Computed values

## Pd4SO3 (I-42m)
PBEsol results
formation enthalpy: -0.47 eV/atom

## wurtzite GaP (P63mc, no. 186), [11-20] axis strained uniaxially by -0.8%
HSE06 results
computed band gap: 2.16 eV
measured: GaP (P63mc): band gap 2.19 eV (nanostructure, film, 10 K, photoluminescence excitation)

## Co2GaAl (P4/mmm)
r2SCAN results
density of states within about 0.2 eV of the Fermi energy: 0.490 states/eV per atom
Fermi-surface average of v_F: 2.423 10⁵ m/s
ħω_p (directional average): 3.894 eV
ħω_p,ab: 4.072 eV
Drude ħω_p (c-axis component): 3.511 eV
orientation-averaged ρλ product: 17.52 10⁻¹⁶ Ω m²

## ordered Mg2Ta0.5Nb0.5N3 (Cm, no. 8)
PBEsol results
bulk elastic modulus: 115 GPa

## CdAlAsO (Pca21, no. 29)
r2SCAN+rVV10 results
directionally averaged hole effective mass (harmonic mean): 0.579 m_0

## Cu3AsTe2Se2 (C2, no. 5), [001] axis strained uniaxially by +3%
r2SCAN results
maximum distance from As to its first-shell neighbors: 2.674 Å
mean transverse strain ε_trans: -1.126 %

## Ga3Al2Bi3Sb2 (C2, no. 5)
optB86b-vdW results
remark: doubtful: it includes the strain energy of another functional's geometry
formation enthalpy: -0.01 eV/atom

## La3LuLi4O4 (I4mm, no. 107), in the unit cell of La3LuAg4O4
r2SCAN results
remark: without LO-TO splitting
top zone-centre optical mode: 563 cm^-1

## ordered Cd2Sn0.5Si0.5O4 (I-4, no. 82)
PBEsol results
remark: doubtful
average ε_∞: 4.393
mean long-wavelength refractive index: 2.096

## ZrTaNbSi6 (P2)
PBEsol results
remark: without LO-TO splitting
top zone-centre optical mode: 398 cm^-1

## Zn3N2 (P63/mmc, no. 194)
r2SCAN50 results
computed E_g (direct): 3.378 eV
measured: Zn3N2 (cubic anti-bixbyite, Ia-3): optical gap 1.31 eV (film, optical transmittance and reflectance)

## MgAs2 (I4122, no. 98), [110], [001] shear strain component = +1.8%
HSE06 results
computed E_g (direct): 1.505 eV

## ZnAu2Al (P63/mmc, no. 194)
HSE06 results
bulk elastic modulus: 120 GPa

## Ni3Sn (I4/mmm, no. 139)
WC results
density of states within about 0.2 eV of the Fermi energy: 0.644 states/eV per atom
Fermi-surface average of v_F: 3.969 10⁵ m/s

## La4S2TeSeH4 (C2/m, no. 12)
mBEEF results
computed band gap: 2.48 eV

## Rb2K2SeS (Pmn21), -1% biaxial strain in the (010) plane
PET-OMat-S (machine-learned potential) results
volume per atom: 35.1 Å^3/atom